[HSE06] cubic ReO3 in Pm-3m: theoretical E_gap = 0.0 eV [measured: band gap 0 eV (a metal, no gap)]
[MS-B86bl] Mg-Zn-Al compound MgZnAl in I4mm: E_f = 0.0 eV atom⁻¹
[SevenNet-l3i5 (machine-learned potential)] V-Ru-Co-Pt compound V2Ru2CoPt3 in Fmmm: VRH shear modulus G = 98.56 GPa, Hill-averaged Young's modulus = 261.6 GPa, highest Gamma-point phonon wavenumber of the calculated cell = 252.8 cm-1, Voigt-Reuss-Hill Poisson ratio ν_VRH = 0.327, longitudinal sound velocity vl (polycrystalline) = 5.206 km s⁻¹, shear sound speed (polycrystalline) = 2.638 km s⁻¹
[PET-MAD-S 1.6 (machine-learned potential)] GaAl2N2Sb in Cm: bulk modulus B = 125 GPa